Computed values

r²SCAN predicts that barium fluoride (space group P6_3/mmc, hexagonal) has a volume of 16.8 Å³/atom. When BaF2 (Fm-3m) is measured, the volume is 19.86 Å³/atom (diffraction).
r2SCAN+U predicts that α-cobalt metavanadate has a distance to the next valence band of its spin of 0.06 eV.